First-principles data

Re₂GeSi₂ (space group I4/mmm) (no spin) was studied in r2SCAN, where its formation enthalpy equals -0.2 eV atom⁻¹.
Within r2SCAN+rVV10, SeS3 (space group P21) is found to have a formation enthalpy of 0.1 eV atom⁻¹.
Mg₂₇PtSe₂₆ (space group F4̄3m) was studied in HSEsol, where its formation enthalpy equals -1.3 eV atom⁻¹.
Within r2SCAN+rVV10, Mg3Si2B14 (space group Pm) is found to have a formation enthalpy of 0.0 eV atom⁻¹.
Zr₅CTe₃ (space group Pmm2) was studied in r2SCAN, where its formation enthalpy equals -0.8 eV atom⁻¹.
SrSc5As5S (space group P4/mmm) was studied in r2SCAN, where its formation enthalpy equals -1.7 eV atom⁻¹.
Rb₂₇Li₅Si₃₂ (space group P1) was studied in HSE06, where its formation enthalpy equals -0.1 eV atom⁻¹.
NiAlP (space group F4̄3m) was studied in r2SCAN, where its formation enthalpy equals -0.6 eV atom⁻¹.
Ni2SiO4 (space group Fd-3m) was studied in B3LYP, where its formation enthalpy equals -2.1 eV atom⁻¹. When it is measured, the formation enthalpy is -1390 kJ/mol (powder, 298.15 K).
Within r2SCAN, KCuIr₂O₆ (space group P3̄1m) is found to have a formation enthalpy of -1.0 eV atom⁻¹.
Within r2SCAN, Ir₆In₂B₃Sb (space group P6̄2m) is found to have a formation enthalpy of -0.2 eV atom⁻¹.
AuHf30SbC15TeBr28 (space group Cm) was studied in r2SCAN, where its formation enthalpy equals -1.3 eV atom⁻¹.
ZrGa2 (space group Cmmm) was studied in r2SCAN, where its formation enthalpy equals -0.6 eV atom⁻¹.
Within r2SCAN, CoSn₃ (space group Cmce) is found to have a formation enthalpy of 0.1 eV atom⁻¹.
Within r2SCAN, NdYB₂N₄ (space group R32) is found to have a formation enthalpy of -1.6 eV atom⁻¹.
ordered CuNbSe₁.₅S₀.₅ (space group P2₁/c) (no spin) was studied in r2SCAN+rVV10, where its formation enthalpy equals -0.8 eV atom⁻¹.
FeWN₂ (space group P6₃mc) was studied in r2SCAN, where its formation enthalpy equals -0.4 eV atom⁻¹.
Within r2SCAN+rVV10, BaN₂ (space group I4/mmm) is found to have a formation enthalpy of -0.8 eV atom⁻¹. As measured, BaN2 (C2/c) has a formation enthalpy of -41 kcal/mol (298 K).
Within optB88-vdW, 3R-TaS₂ (space group R3m) is found to have a formation enthalpy of -1.1 eV atom⁻¹. When TaS2 (phase not stated) is measured, the formation enthalpy is -84.6 kcal/mol, or -1.22 eV/atom (298 K).
Within r2SCAN, La₂Sc₃RuSn₂ (space group P4/mmm) is found to have a formation enthalpy of -0.8 eV atom⁻¹.
ScThO₃ (space group Pnma) was studied in r2SCAN+rVV10, where its formation enthalpy equals -3.6 eV atom⁻¹.
RbTl₃Cl₂F₂ (space group R3̄m) was studied in r2SCAN+rVV10, where its formation enthalpy equals -1.8 eV atom⁻¹.
Within r2SCAN, LaFe4P2 (space group P42/mnm) is found to have a formation enthalpy of -0.6 eV atom⁻¹.
Within r2SCAN+rVV10, CaMg₂Mn₂(CN₂)₅ (space group C2/m) is found to have a formation enthalpy of -0.7 eV atom⁻¹.
Within r2SCAN, Pd₃Au₇ (space group P6̄) is found to have a formation enthalpy of -0.1 eV atom⁻¹.
Within r2SCAN, Fe3Ir2 (space group C2/m) is found to have a formation enthalpy of -0.1 eV atom⁻¹.
SrSnAs2 (space group R-3m) was studied in r2SCAN, where its formation enthalpy equals -0.6 eV atom⁻¹.
Within r2SCAN, TaSi2 (space group Cmcm) is found to have a formation enthalpy of -0.3 eV atom⁻¹. In the lab, TaSi2 (hexagonal, P6222) shows a formation enthalpy of -119.3 kJ/mol.
Within r2SCAN, Li2Sc3Zr5N9 (space group P2/m) is found to have a formation enthalpy of -1.9 eV atom⁻¹.
Mg₇Pt₉ (space group P4/mmm) was studied in r2SCAN, where its formation enthalpy equals -0.8 eV atom⁻¹.
Within r2SCAN+U+rVV10, Co2TiO3(TeO3) (space group P-3) is found to have a formation enthalpy of -1.8 eV atom⁻¹.
Within r2SCAN, CrB (space group Cmcm) is found to have a formation enthalpy of -0.4 eV atom⁻¹. In experiments on it, the formation enthalpy is -75.4 kJ/mol (orthorhombic).